Calculations on RbMg4Sb3 in P4/mmm with HSE06 yield a cell parameter a of 4.713 Å, a lattice parameter c of 11.31 Å, a ρ_calc of 3.621 g/cm³ and a ⟨dNN⟩ of 2.991 Å.
With MACE-MPA-0 (machine-learned potential), we obtain for Cu3VO4 in I-42m a V/N of 12.2 Å³ per atom.
With PET-OMAD-S (machine-learned potential), we obtain for Ti2AuAg in Pmma a softest optical mode frequency at q = 0 (negative if unstable) of 59.33 1/cm.
Calculations on CsHgNO3Cl2 in P63/mmc (+0.5% biaxial strain in the (10-10) plane) with HSE06 yield a calculated bandgap energy of 4.64 eV. When unstrained CsHgNO3Cl2 (P63/mmc) is measured, the band gap is 3.1 eV.
Calculations on Ti3CoPt2Si3 in P3m1 (+2% biaxial strain in the (0001) plane, other dimensions held) with revTPSS yield a DOS within ~0.2 eV of EF of 0.612 states/eV per atom.
With r²SCAN+D3(BJ), we obtain for SbB2NAs2 in Imm2 a longest center-to-vertex distance in the B coordination polyhedron of 2.049 Å.
With PBEsol, we obtain for BaAgPSe4 in I-4 (remark: doubtful: it relaxed to a cell whose proportions differ from the given one's by over 8%) a V/N of 31.2 Å³ per atom.
Calculations on InGaAlAs3 in I4mm with PET-MAD-S 1.6 (machine-learned potential) yield a G_VRH of 37.64 GPa, an E_VRH of 95.87 GPa, a C11 of 138.4 GPa, a C12 of 66.09 GPa, a C13 of 33.21 GPa and a C33 of 107.4 GPa.